* YScSe₃ in No. 63: r²SCAN a-axis lattice thermal conductivity at 300 K (r2SCAN, phonon BTE) 3.00 W/mK, lattice thermal cond. κ_latt ∥ b (T = 300 K, r2SCAN, Boltzmann eq.) 1.62 W/mK, lattice thermal conductivity along the c axis at 300 K (BTE, r2SCAN) 1.59 W/mK, MFP below which phonons contribute 50% of κ_lat at 300 K (r²SCAN, BTE) 5.3 nm, Tr(κ_L)/3 of the isotopically pure material at 300 K (BTE, r2SCAN functional) 2.10 W/mK, 4-phonon to total scattering rate ratio τ_4ph⁻¹/τ_tot⁻¹ for heat-carrying modes at 300 K (r2SCAN) 13.97 %
* Sc5MoN6 in P-1: r²SCAN largest atomic magnetic moment 0.61 μ_B, magnetization 0.00 T, unsigned degree of spin polarisation at E_F 0.00 %, magnetic energy difference ΔE = E_other − E_FM (lowest-energy other order) -186 meV per magnetic atom
* ZnIn₃AsSe₄(0 1 0) surface in No. 1: r²SCAN+rVV10 γ_surf 0.58 J/m²
* CuAlGeS4 in I-4: r²SCAN+rVV10 theoretical electronic band gap 2.01 eV
* Ce₂Pt₃Al₅ in No. 36, no spin: r²SCAN E_form -1.01 eV per atom
* Ti₅O₂ in No. 15: r²SCAN+rVV10 principal plasma energy ratio ħω_p,mid/ħω_p,max 0.77, flat-surface solar absorptance 45 %, daylight transmittance at a film thickness of 10 nm 20 %, −Re(ε)/Im(ε) at a wavelength of 633 nm 0.00, optical reflectance for 633 nm light 52 %, reflectance difference between polarizations at 633 nm 6 points
* BaBS₃ in No. 1: r²SCAN electronic part of the relative permittivity at the r²SCAN level 4.43
* Cs2SnAs2 in Ibam: r²SCANh theoretical direct band gap 2.04 eV, bandgap calculated with spin–orbit coupling (SOC) 1.76 eV, mass per unit volume 4.40 g cm⁻³, formation energy ΔE_cp relative to the most competing phases -61 meV atom⁻¹
* ScHf3 in Pm-3m: r²SCAN E_form 0.11 eV per atom
* Cu₂ZnSnTe₂S₂ in No. 5: r²SCAN+rVV10 E_form -0.38 eV per atom
* ordered Ga₀.₅Al₀.₅Sb in No. 160: r²SCAN with the gap of HSE06, with independent particles max. principal RI (λ = 1550 nm) 3.54
* CdBeSe2 in Pna21: r²SCAN electronic part of the relative permittivity at the r²SCAN level 6.07
* Hf₂GeAs₃ in No. 115: G0W0 from r²SCAN G0W0 electron lifetime at 2 eV 18.3 fs, single-shot GW inelastic MFP of excited electrons at 2 eV 9.8 nm, single-shot GW inelastic MFP of excited electrons at 5 eV 1.3 nm, G0W0 quasiparticle lifetime of holes 2 eV below the Fermi level 7.7 fs, G0W0 hole inelastic mean free path at 2 eV 2.6 nm
* Nd₂Zn₆Ge₃ in No. 189: r²SCAN (remark: 4f levels left out) theoretical electronic band gap 0.00 eV
* Rb₂BaNb₂O₇ in No. 12: r²SCAN net magnetization 0.00 Bohr magnetons per atom
* eta2-CuAl(3 1 2̄) surface: r²SCAN vacuum work function 4.36 eV
* NdHBr2 in P63/mmc: HSE (remark: 4f levels left out) theoretical electronic band gap 4.58 eV
* quadruple perovskite NdCu₃Fe₄O₁₂: an independent-particle absorption spectrum (r²SCAN+U) photovoltaic efficiency limit for an absorber thickness of 100 nm 28.3 %
* Ho₂FeAl₃(112̄0) surface in No. 166: r²SCAN+rVV10 γ_surf 1.74 J/m²
* Sc₄NS₃ in No. 65: r²SCAN bulk modulus K 119 GPa
* half-Heusler CaAuBi: GGA-PBEsol net magnetization 0.00 Bohr magnetons per atom
* Tl3AsSe3 in R3m: r²SCAN+rVV10 shear elastic modulus 8 GPa, elastic modulus 21 GPa
* zinc-blende Ge₀.₅Si₀.₅: r²SCAN attenuation length at a wavelength of 30.4 nm from time-dependent DFT 104.8 nm, attenuation length at a wavelength of 58.4 nm from time-dependent DFT 87.4 nm, TDDFT reflectance at 30.4 nm 0.10 %, TDDFT reflectance at 58.4 nm 4 %
* Lu₂SiO₅ in No. 14: r²SCAN shear elastic modulus 57 GPa, elastic modulus 148 GPa; vs expt.: Lu2SiO5 (C2/c): shear modulus 71 GPa (polycrystal, 295 K, impulse excitation), Young's modulus 176 GPa (polycrystal, 295 K, impulse excitation)
* AcMg2Cu in Cmcm, (112) surface: r²SCAN γ_surf 0.85 J/m²
* SnS₂ in No. 227: an optimally tuned hybrid (PBE-based, with a spin-orbit correction) theoretical band gap indirectness (E_dir − E_g) from the optimally tuned hybrid 0.12 eV
* NiRhSn₄ in No. 97: r²SCAN E_form -0.20 eV per atom
* Rb₂LiGaF₆ in No. 166: r²SCAN shear elastic modulus 26 GPa, elastic modulus 67 GPa
* Ti₂CuSi₄ in No. 63: r²SCAN theoretical electronic band gap 0.00 eV
* Sr₂FeO₄ in No. 139: r²SCAN (remark: the magnetic order is undecided) net magnetization 0.54 Bohr magnetons per atom
* Sr(N₃)₂ in No. 70: a calculation of effective masses (r²SCAN on HSE06's structure, without spin-orbit coupling) vertical energy spacing from the valence band edge to the next band below 0.40 eV
* FeCo₄Ni₇ in No. 2: phonons alone in PBEsol, with the spins held in order, at 300 K phonon-limited electron mean free path at 300 K 69.3 nm, phonon contribution to the electrical resistivity at 300 K 2.20 μΩ cm